* Ba₂GdReO₆ (#225): PBE+U V/N 15.4 Å^3/atom
* WTiMo₂S₈ (#44): r²SCAN+D3(BJ) V/N 18.1 Å^3/atom
* CuGeO3 (P21/c), +1.5% biaxial strain in the (001) plane: DFT-PBEsol V/N 10.5 Å^3/atom; vs lab value: unstrained CuGeO3 (Pmma): volume 11.95 Å³/atom (diffraction)
* Nb3Ru4Zn (R-3m): N12 V/N 15.0 Å^3/atom
* TiVCr₂N₄ (#47), at 2 GPa: PET-OMat-S (machine-learned potential) V/N 8.9 Å^3/atom
* Hf₂VIn (#123): DFT-r2SCAN V/N 19.6 Å^3/atom
* C₁₆H₂₂Se₈ (#2): r²SCAN+D3(BJ) V/N 12.9 Å^3/atom
* NiSiP₂ (#115), +1% biaxial strain in the (001) plane: DFT-r2SCAN V/N 16.8 Å^3/atom
* Ba₂ZrNbO₆ (#123): N12 V/N 14.0 Å^3/atom
* CaSiCl6 (Fm-3m): DFT (LDA) V/N 28.4 Å^3/atom
* NiPt (#51), at 6 GPa: DFT-PBEsol V/N 12.6 Å^3/atom
* Pb₃SnSe₂Te₂ (#123): DFT-r2SCAN V/N 31.6 Å^3/atom